1. orthorhombic InGa2N3 (Imm2): DFT (PBEsol) average electron effective mass 0.07 m0
2. CuAu-ordered GaInP2 (P-4m2): MS2 average electron effective mass 0.10 m0; vs observed: GaInP2 (alloy, F-43m): electron mass 0.092 m_e (film, optically detected cyclotron resonance)
3. Ba2TeSe (P4/nmm), 2 + 2 superlattice: DFT (PBEsol) (remark: doubtful) average electron effective mass 0.35 m0
4. rocksalt strontium selenide: DFT (PBE) average electron effective mass 0.39 m0
5. cubic Li2Zn3Te4 (P-43m): DFT (LDA) average electron effective mass 0.11 m0
6. trigonal NaAlS2 (P3m1): DFT (PBEsol) average electron effective mass 0.25 m0
7. tetragonal KLiTe (P4/nmm): DFT (PBEsol) average electron effective mass 0.24 m0
8. tetragonal In3GaAl2As6 (P-4m2): DFT (PBEsol) average electron effective mass 0.03 m0
9. tetragonal MgLa2O4 (I4/mmm): DFT (PBEsol) average electron effective mass 0.55 m0
10. rhombohedral silver niobate (R-3c): LAK average electron effective mass 0.47 m0
11. trigonal BaSrMn2O6 (P-3m1), (2,2) superlattice: DFT (r2SCAN) (remark: not the ground state) average electron effective mass 0.95 m0
12. Hf2SiGeO8 (Cmmm), 1 + 1 superlattice: DFT (PBE) average electron effective mass 0.40 m0
13. monoclinic SnGeSeS (Pm): r2SCAN+rVV10 average electron effective mass 0.35 m0
14. trigonal ordered ZrS0.5Se1.5 (P3m1): GLLB-SC average electron effective mass 0.50 m0
15. tetragonal BST50 (P4/mmm), (1,1) superlattice: DFT (PBE) average electron effective mass 0.57 m0
16. rhombohedral NaLiTaNbO6 (R3), (1,1) superlattice: DFT (PBE) (remark: doubtful: the result may have an error that comes from the set-up or the analysis) average electron effective mass 1.20 m0